When ZnCrF6 (R-3) is calculated with r²SCAN+U, the density is 4.02 g/cm³ and the energy above competing phases is -33 meV/atom.

When NaScCl4 (Pbcn) is calculated with HSE06, the calculated band gap is 5.39 eV.

We ran Boltzmann equation in r²SCAN+U on Na3MoO4 (Pmn2_1) and found that its share of the lattice thermal conductivity that is tunnelling between modes at 300 K by the Boltzmann equation in r2SCAN+U is 13.00 % and its mean width of the phonons, as a share of their frequency, at 300 K by the Boltzmann equation in r2SCAN+U is 3.30 %.

When ZrTiN2 (P4/mmm) is calculated with r2SCAN, the contrast of the reflectance between polarisations at 633 nm is 0 points, the mean ε2 of the transitions between bands from 800 to 2500 nm is 3.8, the mean absorption of a small sphere in water from 700 to 1350 nm is 1.65 μm² per μm³ and the mean absorption of a small sphere in water from 400 to 700 nm is 49.3 μm² per μm³.

When hexagonal lithium peroxide is calculated with PBE0, of the electrons alone, at long wavelengths, the birefringence is 0.233 and the refractive index is 1.632.

When Cu2CdSnTe2S2 (C2) is calculated with HSE06, the calculated least direct gap is 0.97 eV, the density is 5.48 g/cm³ and the energy above competing phases is 26 meV/atom.

We ran r2SCAN on ZrTaN2 (P4/mmm) and found that its volume is 11.3 Å³/atom.

When luzonite-type In3GaAs4 (P-43m) is calculated with r²SCAN+rVV10, the density is 5.56 g/cm³, the energy above competing phases is 15 meV/atom and the cohesive energy is 3.27 eV/atom.

We ran r2SCAN on β-Mg2P2O7 (C2/m) and found that its volume is 10.6 Å³/atom. Experiment gives it a volume of 10.69 Å³/atom (diffraction).

When MoOBr3 (molybdenum(V) oxybromide) (P2_1/c) is calculated with r²SCAN+U+rVV10, the volume is 25.4 Å³/atom.

We ran r²SCAN+U on BaY2CoO5 (Imm2) and found that its calculated band gap is 2.45 eV.

When RuB4 (ruthenium tetraboride) (Pmmn) is calculated with phonons alone in r²SCAN, at 300 K, the mean free path of electrons at 300 K in r2SCAN, with any correction for spin-orbit coupling is 22.4 nm and the phonon-limited resistivity at 300 K in r2SCAN, with any correction for spin-orbit coupling is 24.26 μΩ cm.

We ran strained cells' levels (r²SCAN, without spin-orbit coupling) on α-antimony tritelluride and found that its electrons' deformation potential is 3.6 eV.

When FeNbTe3 (P2_1/m) is calculated with r2SCAN, the calculated least direct gap is 0.22 eV.

We ran r2SCAN on Ti4CN3 (R-3m) and found that its depth of absorption at 30.4 nm by TDDFT is 12.3 nm, its depth of absorption at 58.4 nm by TDDFT is 5.4 nm, its reflectance at 30.4 nm by TDDFT is 1.17 % and its reflectance at 58.4 nm by TDDFT is 20.9 %.

When Bi8Te3 (R-3m) (temperature: 300) is calculated with Boltzmann equation in PET-OMAD, on a structure that the potential relaxed and DFT didn't, the mean width of the phonons, as a share of their frequency, at 300 K by the Boltzmann equation in a learned potential is 2.32 %, the share of the lattice thermal conductivity that is tunnelling between modes at 300 K by the Boltzmann equation in a learned potential is 11.84 %, the share of the heat-carrying phonons' scattering that is by four-phonon collisions at 300 K by the Boltzmann equation in a learned potential is 17.6 % and the free path beyond which half of the heat is carried at 300 K by the Boltzmann equation in a learned potential is 15.0 nm.